Simulation summary

compound	space group	method	mean atomic volume [Å3/atom]	lab value
orthorhombic GaCl₂	No. 52	r2SCANh	27.9	volume = 27.92 Å³/atom (diffraction)